HSEsol predicts that HgCdSBr (Cmmm) has a ΔE_f of -0.3 eV per atom. BEEF-vdW predicts that hexagonal Hf5Sn3 (P63/mcm) has an average volume per atom of 22 Å3/atom. In experiments on it, the volume is 22.19 Å³/atom (diffraction). AM05 predicts that monoclinic SnGeS3 (P21/c) has a theoretical smallest direct band-gap energy E_g,dir of 1.67 eV. In experiments on it, the band gap is 2.23 eV. vdW-DF-cx predicts that cubic BaF2 (Fm-3m) (remark: without LO-TO splitting) has a highest phonon wavenumber at q = 0 (without LO–TO splitting) of 242 cm-1. Measurements on BaF2 (Fm-3m) find a highest zone-centre phonon of 240.9 cm⁻¹ (fluorite, single crystal, 300 K, Raman spectroscopy). HSEsol gives Y-211 (BaY2CuO5) a Cu spin moment of 0.70 μB. Measurements on it find an ordered moment of 0.55 μB (orthorhombic Pnma, for Cu, neutron diffraction). RPBE gives ilmenite CoTiO3 an average volume per atom of 11 Å3/atom. Experimentally, it has a volume of 10.31 Å³/atom (diffraction). PBE predicts that Ca3Fe2Si3O12 (Ia-3d) has a B_0 of 135 GPa. Experimentally, Ca3Fe2Si3O12 (Ia-3d) has a bulk modulus of 158.8 GPa (andradite, 298 K). r²SCAN0 gives cubic NbRh3 (Pm-3m) a B_0 of 304 GPa. HSE06+D3 gives Ba2ZnWO6 (Fm-3m) a theoretical smallest direct band-gap energy E_g,dir of 4.70 eV. HSE06+D3 predicts that CaSiN2 (Pbca) has a unit cell dimension a of 5.047 angstrom, a b-axis lattice constant of 10.052 angstrom and a c of 14.700 angstrom. In experiments on it, a = 5.123, b = 10.207, c = 14.823 Å (150 K, X-ray diffraction, on the paper's own axes). revPBE+D3 gives Fe2P-type Pt2Ge (P-62m) an average volume per atom of 15 Å3/atom. rVV10 gives KAg2SbS3 (P-1) an average volume per atom of 25 Å3/atom. Measurements on KAg2SbS3 (P-1) find a volume of 24.70 Å³/atom (293 K, diffraction).